SevenNet-0 (machine-learned potential) gives tetragonal GaNO4 in I-4, no. 82 an average volume per atom of 12 Å³ per atom.
PBEsol predicts that a neutral Al vacancy (site 1 of 6) in Al6PAs3Sb2 in Pmm2 (24-atom cell, from the pure elements) (remark: doubtful: it includes the strain energy of another functional's geometry) has a formation energy of 3.6 eV.
r2SCAN gives Lu2TaNbO8 in Immm a ΔHf of -3.4 eV per atom.
PBE+D3(BJ) gives a neutral Zr vacancy in HfZrSe4 in P-3m1 (24-atom cell) a mean outward relaxation of the nearest neighbours around the defect of -0.060 angstrom and a maximum host-atom displacement of 0.073 angstrom.
PBE gives the (111) facet of L12 Fe3Pt in Pm-3m, no. 221 (film thickness 8.6 Å) a surface energy of 1.9 J m-2.
Experiment gives GaAlO3 (alloy, R-3c) a band gap of 6.45 eV (film, XPS energy-loss onset). HSE06@PBE gives GaAlO3 in R3c a calculated band gap Eg of 5.7 eV.
In the lab, Fe (phase not stated) shows a mean surface energy of 1.95 J/m² (crystal-vapor). LDA predicts that the (111) facet of cubic Fe in Fm-3m, no. 225 (film thickness 3.9 Å) (remark: doubtful) has a surface energy of 3.2 J m-2.
PBE+D3(BJ) gives monoclinic ordered Nb0.5Ta0.5S1.5Se0.5 in Pm, no. 6 a volumetric mass density of 6.369 g/cm3, a mean distance to the closest neighbouring atom of 2.481 angstrom, a lattice parameter a of 5.770 angstrom, a lattice parameter b of 3.328 angstrom, a cell parameter along the c axis of 12.19 angstrom and a β angle of the conventional unit cell of 90.45 °.
MACE-MPA-0 (machine-learned potential) gives tetragonal AgCuIn4 in I422, no. 97 a compression modulus of 54 GPa.
LDA predicts that a (110)-cut slab of BP (thickness ~8 Å, As replacing the outermost P atoms) has a mean distance to the closest neighbouring atom of 1.917 angstrom, a thickness d from the bottommost to the topmost atom of 6.949 angstrom and a nearest-neighbour distance from a substitution site to the rest of the slab of 1.976 angstrom.
PET-OMAD-S (machine-learned potential) predicts that a neutral vacancy on the platinum sublattice (VPt) in a sheet of PtSe2 (36-site supercell, μ_Se at the Se-rich limit) has a formation energy of 2.3 eV.
PBE predicts that the (001) facet of tetrarooseveltite (BiAsO4) (film thickness 5.9 Å) has a surface energy of 0.4 J m-2.
PBE gives trigonal MgCdZn4O6 in P3m1, no. 156 a me* of 0.13 mₑ.
WC predicts that the (111) facet of L12 Pt3Mn (film thickness 11.3 Å) has an average DOS within approximately ±0.2 eV of the Fermi level of 0.933 states/eV per atom, a spin polarisation in the vicinity of the Fermi level of 7.31 % and a largest local magnetic moment (spin contribution) of 4.018 μ_B.
optB86b-vdW gives a neutral Ti-on-Ta antisite in TiNb2TaC4 in P2/m (32-atom cell) an average DOS within approximately ±0.4 eV of the Fermi level of 0.338 states/eV per atom.
PBE predicts that SiGe3O8 in C2 has a volumetric mass density of 3.333 g/cm3, a mean distance to the closest neighbouring atom of 1.710 angstrom, a lattice parameter a of 7.197 angstrom, a lattice parameter b of 7.189 angstrom, a cell parameter along the c axis of 7.201 angstrom and a β angle of the conventional unit cell of 90.09 °.